Simulation summary

compound; space group; case; theory; volume [Å³/atom]; expt.
ScNiP; P63/mmc; -; GGA-PBE; 14.9; -
MnRhPdIn; I-4m2; -; r2SCAN+rVV10; 15.4; -
Mn2As; P4/nmm; -; r2SCAN meta-GGA; 15.7; volume 14.86 Å³/atom (diffraction)
BaCuSb; P63/mmc; -; GGA-PBEsol; 28.0; -
Cu4Zn3Ga6; R3; no spin; r2SCAN meta-GGA; 14.7; -
Nb2ReAu2; I4/mmm; -; r2SCAN meta-GGA; 16.9; -
SrSO4·H2O; P32; -; r2SCAN+rVV10; 11.2; -
InF; P4/nmm; -; r2SCAN+rVV10; 18.6; -